Computed values

crystal & symmetry & system & measured & theory & computed band gap [eV] \\
\hline
monoclinic WMoS2Se2 & Cm & sheet, 2-layer slab & WMoS2Se2 (alloy, P63/mmc): optical gap 1.74 eV (nanostructure, UV-Vis absorbance) & HSE06@PBE & 1.4 \\
cubic KNaSe & F-43m & (110)-oriented surface, 12.9 Å thin film & - & r²SCAN & 2.3 \\
tetragonal MgSc2Ga2 & P4/mbm & - & - & LDA & 0.0 \\
2H-Si0.5Ge0.5 & - & (11-20)-oriented surface, 9.8 Å layer with hydrogen surface passivation & Si0.5Ge0.5 (alloy, amorphous): optical gap 1.43 eV (film, hydrogenated a-Si,Ge:H, about 50 at.% Ge, magnetron sputtered, Tauc plot) & HSE06@PBE & 1.9 \\
NiAs-type NiBi & P63/mmc & (10-10)-oriented surface, 3.6 Å thin film & bulk NiBi (B8_1, P63/mmc): band gap 0 eV (a metal, no gap) & r²SCAN & 0.0 \\
rhombohedral Li3InGa & R3m & (11-20)-oriented surface, 6.8 Å thin film & - & PBE & 0.0 \\
monoclinic GeSi2N4 & P21/m & (010)-oriented surface, 7.4 Å thin film & - & GLLB-SC & 2.6 \\
anatase HfO2 & - & (001)-oriented surface, 5.2 Å thin film & bulk HfO2 (phase not stated): band gap 5.8 eV & HSE06@PBE & 5.4 \\